Computed values

Within PET-OMat-S (machine-learned potential), CdS4SeZn4 (R3m) (+2.25% shear deformation between [1-100] and [0001]) is found to have an E_strained − E_unstrained of 0.875 meV per atom and a shear stress τ of 0.559 GPa.

Within MACE-MPA-0 (machine-learned potential), O6SnSrTi2 (P4/mmm) (remark: without LO-TO splitting) is found to have an ω_max(Γ) of 684 cm⁻¹.

CoPt2RuSi8 (P2/m) was studied in DFT-LDA, where its DOS near EF (about ±0.4 eV) equals 0.272 states/eV per atom.

antiperovskite Ca3OSn (+1.5% [001] uniaxial strain) was studied in CHGNet 0.3.0+D3(BJ) (machine-learned potential), where its lowest Γ-point phonon frequency excluding acoustic modes (imaginary reported as negative) equals -138.6 cm⁻¹.

Within r2SCAN meta-GGA, Al2LuO6Y (P-3m1) (+2.4% [0001] uniaxial strain) is found to have a hole conductivity effective mass (directional harmonic mean) of 1.308 mₑ, an E_strained − E_unstrained of 3.536 meV per atom and a uniaxial stress (tension positive) of 4.300 GPa.

rocksalt InN was studied in DFT (PBE), where its V/N equals 13 Å³ per atom. In experiments on InN (P63mc), the volume is 15.39 Å³/atom (diffraction).

Within GW (G0W0@PBE), α-quartz O2Si (+2.4% [0001] uniaxial strain) is found to have a calculated bandgap of 8.8 eV. Experimentally, unstrained O2Si (quartz, P3121) has a band gap of 9.0 eV (approximate).

GePt2Si (Pmc2_1) (-0.75% [100] uniaxial strain) was studied in DFT (PBEsol), where its V/N equals 16 Å³ per atom.